Calculated properties

Na2CdSiSeTe3 (Cm, No. 8); r2SCAN; volume: 31.2 Å³/atom
SrCaSb (I4/mmm, No. 139), at 6 GPa; MACE-MPA-0+D3(BJ) (machine-learned potential); volume: 28.8 Å³/atom
La3Au3SbP2H3 (R3, No. 146); LDA; volume: 17.8 Å³/atom
CaRh2Sn2 (Fmmm, No. 69); PET-MAD-S 1.6 (machine-learned potential); volume: 21.8 Å³/atom
K2RbPS4 (I-42m, No. 121); r2SCAN+SOC; volume: 31.3 Å³/atom
GaAl6Sb7 (R3m, No. 160); r2SCAN; volume: 29.4 Å³/atom
DyMn2O6 (P-31m, No. 162); HSE06 (remark: not the ground state; doubtful: the cell isn't fully relaxed); volume: 10.7 Å³/atom
ZrGeSiN4 (Imma); PET-OMat-S (machine-learned potential); volume: 11.0 Å³/atom
Nb2GaC MAX phase (P63/mmc, No. 194), +1.5% biaxial strain in the (0001) plane; mBEEF; volume: 14.5 Å³/atom
V2AgPd5 (I4/mmm, No. 139); vdW-DF2 (remark: not the ground state); volume: 16.6 Å³/atom
LiSnP (P63mc, No. 186); r2SCAN; volume: 20.7 Å³/atom
Au2Mg3 (R-3m); MS0; volume: 19.4 Å³/atom
BaCa3MgTe5 (Cm, No. 8); PET-OMAD-S+D3(BJ) (machine-learned potential); volume: 30.5 Å³/atom
YScNi4Ga2 (P-6m2); r2SCAN; volume: 15.3 Å³/atom
Lu5YO9 (P31m, No. 157); PBEsol; volume: 12.6 Å³/atom
Sn2CN4 (Aea2, No. 41); PET-OMAD-S (machine-learned potential); volume: 19.1 Å³/atom
Pt2AgAu (P2/m, No. 10), +1% biaxial strain in the (001) plane; r2SCAN+SOC; volume: 16.3 Å³/atom
I8BrCl3 (P1, No. 1); rVV10; volume: 39.0 Å³/atom
Ba3LaO4 (C2/m, No. 12), -4.5% biaxial strain in the (001) plane; HSE06; volume: 18.7 Å³/atom
CaGeP2O8 (C2/m, No. 12); PBEsol; volume: 11.6 Å³/atom; vs observed: CaGeP2O8 (C2/c): volume 11.48 Å³/atom (293 K, diffraction)
Ti2MoGa (P4/mmm); PET-OMat-S (machine-learned potential); volume: 15.9 Å³/atom
BaBe2PAs (I4mm, No. 107); SevenNet-0 (machine-learned potential) (remark: doubtful: it relaxed to a cell whose proportions differ from the given one's by over 8%); volume: 18.8 Å³/atom
Na2Li2BaP2 (R-3m, No. 166); SG4; volume: 21.8 Å³/atom
rock-salt PbSe; GFN1-xTB (tight binding); volume: 26.0 Å³/atom; vs observed: volume 28.45 Å³/atom (120 K, diffraction)
CdPbS2 (P4/mmm); r2SCAN; volume: 23.5 Å³/atom
MoSi2C3 (P3m1, No. 156); OFR2; volume: 11.2 Å³/atom
Mg2SiTe4 (I-42m, No. 121); LDA; volume: 32.5 Å³/atom
MgSnSe2 (P-3m1, No. 164); vdW-DF-cx; volume: 24.7 Å³/atom
SnGe3 (R3m, No. 160), -0.5% biaxial strain in the (0001) plane; PBEsol; volume: 25.6 Å³/atom
SrTlB2O6 (R-3, No. 148); HSE06; volume: 13.0 Å³/atom
WTi2Si6 (C222, No. 21); PET-OMAD-S (machine-learned potential); volume: 13.6 Å³/atom
Ti2VAu (P42/mmc, No. 131); PET-MAD-S 1.6 (machine-learned potential); volume: 15.7 Å³/atom